[DFT-r2SCAN] Cu2VO5 in C2/c, No. 15: density ρ = 4.17 g cm⁻³, E_hull (compound itself excluded from the hull) = 75 meV/atom, atomisation energy per atom = 4.75 eV atom⁻¹
[r²SCAN+rVV10] VAu5BeSb3 in Cm, No. 8: largest atomic magnetic moment = 2.19 Bohr magnetons, modulus of the electron spin polarization P(EF) = 1 %, magnetic energy difference ΔE = E_other − EFM (lowest-energy other order) = -166 meV per magnetic atom
[rev-vdW-DF2] SnGeS3 in Pnma, No. 62: V/N = 22.9 Å^3/atom [measured: SnGeS3 (P21/c): volume 24.47 Å³/atom (diffraction)]
[r²SCAN+rVV10] P12O25 in Pmn21, No. 31: ΔHf = -2.04 eV atom⁻¹
[r²SCAN+U] Mg5VO6 in C2/m, No. 12: largest atomic magnetic moment = 2.24 Bohr magnetons, spontaneous magnetization = 0.00 T, magnetic energy difference ΔE = E_other − EFM (lowest-energy other order) = -4 meV per magnetic atom
[DFT-r2SCAN] BaHgGe2O6 in P21: ΔHf = -1.83 eV atom⁻¹
[r²SCAN+U+rVV10] CsMnBr3 (caesium manganese bromide) in P63/mmc, No. 194: density ρ = 4.42 g cm⁻³, E_hull (compound itself excluded from the hull) = -32 meV/atom [measured: density 4.3 g/cm³ (CsNiCl3 type, 298 K, pycnometry)]
[DFT-r2SCAN] Ta6Mo12Ga5AlB24 in Pmm2, No. 25: total magnetic moment per atom = 0.00 μB/atom